Simulation summary

At the r2SCAN+rVV10 level, barium hafnium sulfide (BaHfS3) (Pnma) shows an ionisation energy of a hydrogen-like donor of 2.9 meV, an aB* of a hydrogen-like donor of 56.6 angstrom and a total (electronic + ionic) dielectric constant ε0 for screening of a point charge of 44.4.
At the r2SCAN meta-GGA level, the neutral oxygen vacancy in Ca2PtIrO6 (C2/m) shows a change in total cell magnetization due to one vacancy of 0.00 Bohr magnetons.
At the r2SCAN meta-GGA level, Ca2Sb2O7 (Imma) shows a mean atomic volume of 13 Å³ per atom. When Ca2Sb2O7 (Fd-3m) is measured, the volume is 12.27 Å³/atom (diffraction).
According to r2SCAN meta-GGA, the (112) surface of AgCd2AlO4 (I-42m) has a surface energy per unit area of 1.0 J m⁻².
At the DFT (PBEsol) level, Sc9Al3O2 (P-3m1) shows an incompressibility of 92 GPa.
At the r2SCAN meta-GGA level, Cd2Zn2Te3Se (C2) shows a mean atomic volume of 30 Å³ per atom.
According to the study of doping limits (r2SCAN, against HSE06's band edges), chalcopyrite copper aluminum disulfide (I-42d) has a p-type Fermi-level pinning energy above the valence-band maximum of -0.28 eV and an n-type doping limit below the conduction band minimum of 1.47 eV.
According to r2SCAN meta-GGA, Ho2Nb3Si4 (P21/c) has a mean atomic volume of 18 Å³ per atom.